First-principles data

ScInN₂ in C2/m | MACE-MPA-0 (machine-learned potential) | Voigt–Reuss–Hill shear modulus: 107.3 GPa | E_VRH: 267.4 GPa | Hill-averaged Poisson ratio: 0.246 | polycrystalline longitudinal sound velocity: 7.064 km s⁻¹ | transverse elastic wave velocity in the polycrystal: 4.101 km s⁻¹ | θD from elastic constants: 588.2 K
BiNb2Ge2Sb in P4mm | PET-MAD-S 1.6 (machine-learned potential) | Voigt–Reuss–Hill shear modulus: 78.97 GPa | E_VRH: 191.0 GPa | C11: 176.2 GPa | C12: 88.79 GPa | C13: 58.43 GPa | C33: 222.2 GPa
γ-zinc chloride | PBE+D3(BJ) | Voigt–Reuss–Hill shear modulus: 9.65 GPa | E_VRH: 24.70 GPa | C11: 59.18 GPa | C12: 1.31 GPa | C13: 12.01 GPa
CoPtNi₂Si₄ in Pm | SevenNet-0 (machine-learned potential) | Voigt–Reuss–Hill shear modulus: 46.96 GPa | E_VRH: 128.8 GPa
Ca₂TiSnO₆ in P4/mmm | rigid-ion Morse (force field) | Voigt–Reuss–Hill shear modulus: 98.54 GPa | E_VRH: 247.2 GPa | C11: 302.5 GPa | C12: 104.3 GPa | C13: 99.02 GPa | C33: 300.6 GPa
CoAgCu₂ in R-3m | PET-OMat-S (machine-learned potential) | Voigt–Reuss–Hill shear modulus: 44.01 GPa | E_VRH: 118.8 GPa | C11: 216.9 GPa | C12: 110.9 GPa | C13: 80.54 GPa | C33: 211.0 GPa
Sn (tin) in Pm-3m | SevenNet-0 (machine-learned potential) | Voigt–Reuss–Hill shear modulus: 17.61 GPa | E_VRH: 45.80 GPa | C11: 99.44 GPa | C12: 7.60 GPa | C44: 8.06 GPa | Hill-averaged Poisson ratio: 0.300 [observed: Sn (I41/amd): Young's modulus = 54.3 GPa (polycrystal, 291 K, cast, static or longitudinal vibrations); Sn (beta (white tin), I41/amd): Poisson's ratio = 0.33; Sn (tetragonal, I41/amd): shear modulus = 20.4 GPa (polycrystal)]
Sc₃AlN in Pm-3m, lattice fixed to that of Sc₃InN | PET-OMat-S (machine-learned potential) | Voigt–Reuss–Hill shear modulus: 79.91 GPa | E_VRH: 186.3 GPa | C11: 193.5 GPa | C12: 42.52 GPa | C44: 83.02 GPa [observed: unstrained Sc3AlN (cubic, Pm-3m): Young's modulus = 249 GPa]
HfNF in F-43m | PET-MAD-S 1.6 (machine-learned potential) | Voigt–Reuss–Hill shear modulus: 75.17 GPa | E_VRH: 203.2 GPa | C11: 468.9 GPa | C12: 108.1 GPa | C44: 37.93 GPa | Hill-averaged Poisson ratio: 0.352
zinc-blende magnesium selenide in F-43m | PBE | Voigt–Reuss–Hill shear modulus: 16.31 GPa | E_VRH: 43.69 GPa | energy difference ΔE with respect to the wurtzite phase: 5.13 meV atom⁻¹ | Hill-averaged Poisson ratio: 0.340 | polycrystalline longitudinal sound velocity: 4.589 km s⁻¹
Ca₆SnGeO₂ in P4/mmm | PBEsol (remark: doubtful) | Voigt–Reuss–Hill shear modulus: 47.83 GPa | E_VRH: 114.0 GPa | C11: 128.8 GPa | C12: 22.34 GPa | C13: 33.07 GPa | C33: 119.8 GPa
ZnHgSeTe in P3m1 | Stillinger-Weber (force field) | Voigt–Reuss–Hill shear modulus: 20.72 GPa | E_VRH: 55.04 GPa | C11: 78.54 GPa | C12: 39.66 GPa | C13: 38.27 GPa | C33: 91.98 GPa
IrCo₃Si₄ in R3 | PBE (remark: doubtful) | Voigt–Reuss–Hill shear modulus: 97.44 GPa | E_VRH: 255.5 GPa | C11: 349.6 GPa | C12: 159.4 GPa | C13: 155.1 GPa | C33: 394.1 GPa
willemite-II Si3N4 in I-43d | PBEsol+D3 | Voigt–Reuss–Hill shear modulus: 145.6 GPa | E_VRH: 366.3 GPa | C11: 363.0 GPa | C12: 196.9 GPa | C44: 211.9 GPa [observed: Si3N4 (P63/m): shear modulus = 120 GPa (ceramic, 298 K, hot-pressed with MgO sintering aid); Si3N4 (phase not stated): Young's modulus = 300 GPa (ceramic, hot pressed)]
MgCdZn₂S₄ in Cm | SevenNet-0 (machine-learned potential) | Voigt–Reuss–Hill shear modulus: 22.75 GPa | E_VRH: 60.55 GPa | Hill-averaged Poisson ratio: 0.331 | polycrystalline longitudinal sound velocity: 4.953 km s⁻¹ | transverse elastic wave velocity in the polycrystal: 2.489 km s⁻¹ | θD from elastic constants: 294.9 K
Ir (iridium) | MACE-MPA-0 (machine-learned potential) | Voigt–Reuss–Hill shear modulus: 227.7 GPa | E_VRH: 584.0 GPa | C11: 706.2 GPa | C12: 317.5 GPa | C44: 253.2 GPa [observed: shear modulus = 210 GPa (fcc), Young's modulus = 517 GPa, C11 = 580 GPa (single crystal, 300 K), C12 = 249 GPa (fcc), C44 = 256 GPa (single crystal, 300 K)]
HfTi₂WO₈ in Imm2 | MACE-MPA-0 (machine-learned potential) | Voigt–Reuss–Hill shear modulus: 78.17 GPa | E_VRH: 205.6 GPa | Hill-averaged Poisson ratio: 0.315 | polycrystalline longitudinal sound velocity: 6.463 km s⁻¹ | transverse elastic wave velocity in the polycrystal: 3.357 km s⁻¹ | θD from elastic constants: 492.8 K
CoFeB in Ima2 | MACE-MPA-0 (machine-learned potential) | Voigt–Reuss–Hill shear modulus: 150.3 GPa | E_VRH: 372.9 GPa | Hill-averaged Poisson ratio: 0.240 | polycrystalline longitudinal sound velocity: 7.459 km s⁻¹ | transverse elastic wave velocity in the polycrystal: 4.360 km s⁻¹ | θD from elastic constants: 697.5 K
CoNiSn₂ in Pnnm | MACE-MPA-0 (machine-learned potential) | Voigt–Reuss–Hill shear modulus: 41.81 GPa | E_VRH: 111.9 GPa
TiMo₂SnS₈ in C2/m | PET-OMat-S (machine-learned potential) | Voigt–Reuss–Hill shear modulus: 25.23 GPa | E_VRH: 62.27 GPa | Hill-averaged Poisson ratio: 0.234 | polycrystalline longitudinal sound velocity: 4.241 km s⁻¹ | transverse elastic wave velocity in the polycrystal: 2.500 km s⁻¹ | θD from elastic constants: 298.6 K
NbSi7C8 in P3m1 | SevenNet-l3i5 (machine-learned potential) | Voigt–Reuss–Hill shear modulus: 101.8 GPa | E_VRH: 261.5 GPa | C11: 373.1 GPa | C12: 139.6 GPa | C13: 98.74 GPa | C33: 402.4 GPa
InAlAsSb in Pmm2 | PBEsol | Voigt–Reuss–Hill shear modulus: 27.35 GPa | E_VRH: 70.33 GPa | Hill-averaged Poisson ratio: 0.286 | Vickers hardness predicted by an empirical model: 4.130 GPa | polycrystalline longitudinal sound velocity: 4.301 km s⁻¹
ZnCd₂S₂Se in P3m1 | PBEsol | Voigt–Reuss–Hill shear modulus: 20.55 GPa | E_VRH: 55.62 GPa | C11: 95.46 GPa | C12: 48.18 GPa | C13: 43.64 GPa
MnFeCo2 in P2/m | MEAM (force field) | Voigt–Reuss–Hill shear modulus: 58.35 GPa | E_VRH: 158.9 GPa | Hill-averaged Poisson ratio: 0.362 | polycrystalline longitudinal sound velocity: 5.689 km s⁻¹ | transverse elastic wave velocity in the polycrystal: 2.646 km s⁻¹ | θD from elastic constants: 394.3 K
In₂GaAl₃N₆ in P3m1 | PET-OMat-S (machine-learned potential) | Voigt–Reuss–Hill shear modulus: 87.15 GPa | E_VRH: 220.6 GPa | C11: 276.2 GPa | C12: 97.42 GPa | C13: 85.78 GPa | C33: 323.6 GPa
MgSiN₂ (magnesium silicon nitride) in P3m1 | LDA | Voigt–Reuss–Hill shear modulus: 88.86 GPa | E_VRH: 225.4 GPa | C11: 310.0 GPa | C12: 111.3 GPa | C13: 69.23 GPa [observed: MgSiN2 (Pna21): shear modulus = 113 GPa (powder), Young's modulus = 281 GPa (powder)]
Ga2CO in P3m1 | SevenNet-l3i5 (machine-learned potential) | Voigt–Reuss–Hill shear modulus: 53.50 GPa | E_VRH: 141.6 GPa | C11: 240.1 GPa | C12: 136.2 GPa | C13: 79.48 GPa | C33: 171.2 GPa
Ag₄Cu₅Sn₂Sb in Cm | PET-MAD-S 1.6 (machine-learned potential) (remark: doubtful: it relaxed to a cell whose proportions differ from the given one's by over 8%) | Voigt–Reuss–Hill shear modulus: 16.45 GPa | E_VRH: 46.75 GPa | Hill-averaged Poisson ratio: 0.421 | polycrystalline longitudinal sound velocity: 3.589 km s⁻¹ | transverse elastic wave velocity in the polycrystal: 1.327 km s⁻¹ | θD from elastic constants: 176.5 K
WMoSe₂Te₂ in P-6m2 | MACE-MPA-0+D3(BJ) (machine-learned potential) | Voigt–Reuss–Hill shear modulus: 33.05 GPa | E_VRH: 83.93 GPa | C11: 140.8 GPa | C12: 32.72 GPa | C13: 30.68 GPa | C33: 89.59 GPa
W₂GeSiO₈ in Imm2 | SevenNet-l3i5 (machine-learned potential) | Voigt–Reuss–Hill shear modulus: 73.38 GPa | E_VRH: 198.4 GPa | Hill-averaged Poisson ratio: 0.352 | polycrystalline longitudinal sound velocity: 6.440 km s⁻¹ | transverse elastic wave velocity in the polycrystal: 3.079 km s⁻¹ | θD from elastic constants: 468.4 K
PbHgSeTe in R3m | SevenNet-0 (machine-learned potential) | Voigt–Reuss–Hill shear modulus: 4.84 GPa | E_VRH: 13.76 GPa | C11: 36.98 GPa | C12: 25.86 GPa | C13: 24.88 GPa | C33: 43.87 GPa
RuCoNiSi₆ in I4mm | PET-OMat-S (machine-learned potential) | Voigt–Reuss–Hill shear modulus: 45.69 GPa | E_VRH: 124.4 GPa | C11: 196.3 GPa | C12: 105.4 GPa | C13: 137.8 GPa | C33: 199.6 GPa